Calculated properties

cobalt metal (Co) [Fm$\bar{3}$m, No. 225] / DFT (PBEsol) (remark: doubtful) / bulk modulus 253 GPa [experimental value: bulk modulus 187 GPa (fcc)]
ZrCo$_{6}$Ge$_{3}$Si$_{3}$ [P$\bar{6}$m2, No. 187] / SevenNet-0 (machine-learned potential) / bulk modulus 204 GPa
AgInPb$_{2}$ [P$\bar{6}$m2, No. 187] / DFT-LDA / bulk modulus 57 GPa
B2 AuZn [Pm$\bar{3}$m, No. 221] / DFT-LDA / bulk modulus 160 GPa [experimental value: bulk modulus 138.4 GPa (single crystal, from measured elastic constants)]
Ga$_{2}$Al$_{2}$SbAs$_{3}$ [R3m, No. 160] / GFN1-xTB (tight binding) / bulk modulus 60 GPa
NaLi5Bi2 [P3m1] / DFT-LDA / bulk modulus 26 GPa
TaPtAl2 [I4/mmm] / PET-OMat-S (machine-learned potential) / bulk modulus 164 GPa
NaBiO$_{2}$ [R$\bar{3}$m, No. 166] / MACE-MPA-0 (machine-learned potential) / bulk modulus 61 GPa
HfZr$_{2}$TiN$_{4}$ [P4mm, No. 99] / MACE-MPA-0 (machine-learned potential) / bulk modulus 263 GPa
ScInAl$_{2}$O$_{6}$ [R3, No. 146] / MACE-MPA-0 (machine-learned potential) / bulk modulus 170 GPa
InGa2N3 [P63mc] / SevenNet-l3i5+D3(BJ) (machine-learned potential) / bulk modulus 155 GPa
Fe6AgNi [P-6m2] / EAM (force field) / bulk modulus 112 GPa
rock-salt indium mononitride / DFT (PBE) / bulk modulus 155 GPa [experimental value: bulk modulus 170 GPa (rocksalt)]
MgAgAs-type TiPtGe / DFT (PBE) / bulk modulus 152 GPa
YGa$_{2}$AlN$_{4}$ [Cm, No. 8] / PET-MAD-S 1.6 (machine-learned potential) / bulk modulus 161 GPa
Ti$_{2}$Nb$_{3}$VN$_{6}$ [P3m1, No. 156] / SevenNet-l3i5 (machine-learned potential) / bulk modulus 266 GPa